First-principles data

At the HSEsol level, B31 nickel monosilicide shows a bulk modulus of 197 GPa. In experiments on it, the bulk modulus is 165 GPa (powder, 300 K, synchrotron X-ray diffraction in a diamond anvil cell).
At the vdW-DF3-opt2 level, HoMnO3 (holmium manganite) (P63cm) shows a bulk modulus of 166 GPa.
At the r2SCAN level, fcc aluminum shows a bulk modulus of 94 GPa. As measured, it has a bulk modulus of 76 GPa (polycrystal, average value).
At the BEEF-vdW level, rutile-type iron(II) fluoride shows a bulk modulus of 88 GPa. As measured, FeF2 (P42/mnm) has a bulk modulus of 100 GPa.
At the r2SCAN+rVV10 level, rock-salt BaSe (Fm-3m) shows a bulk modulus of 41 GPa. Experiment gives it a bulk modulus of 41.5 GPa.
At the r2SCAN+D3 level, C15 NbCr2 (Fd-3m) shows a bulk modulus of 250 GPa. In experiments on NbCr2 (Fd-3m), the bulk modulus is 229.4 GPa (experiment quoted from Chu et al. 1995).
According to r2SCAN+D3, under hydrostatic pressure, wolframite-type magnesium tungstate has a bulk modulus of 153 GPa. Experiment gives it a bulk modulus of 160 GPa (wolframite, powder, high-pressure x-ray diffraction).
At the HSE06+D3 level, cubic BaF2 (Fm-3m) shows a bulk modulus of 62 GPa. In the lab, it shows a bulk modulus of 57.8 GPa (frankdicksonite, single crystal, 298 K, adiabatic).
According to revPBE+D3, Reuss's bound, as under hydrostatic pressure, stibnite antimony sulfide has a bulk modulus of 38 GPa. Measurements on Sb2S3 (Pnma) find a bulk modulus of 27.2 GPa (300 K, synchrotron powder XRD).
At the r2SCAN+D3 level, TiP-type molybdenum monocarbide shows a bulk modulus of 356 GPa.
According to PBE+D3, Reuss's bound, as under hydrostatic pressure, alpha-beryllium hydride has a bulk modulus of 28 GPa.
At the PBE0 level, monoclinic copper germanium sulfide shows a bulk modulus of 74 GPa.
According to r2SCAN0, CuSe3Br (Pmna) has a bulk modulus of 21 GPa.
At the LDA level, pyrochlore ytterbium titanate shows a bulk modulus of 205 GPa. As measured, it has a bulk modulus of 219 GPa (high-pressure X-ray diffraction).
At the LDA level, Bi4Si3O12 (bismuth orthosilicate) (I-43d) shows a bulk modulus of 76 GPa.
According to r2SCAN+U, Reuss's bound at 300 K, NaCrSi2O6 (C2/c) has a bulk modulus of 128 GPa. When it is measured, the bulk modulus is 127.5 GPa (single crystal, single-crystal X-ray P-V data to 9.28 GPa).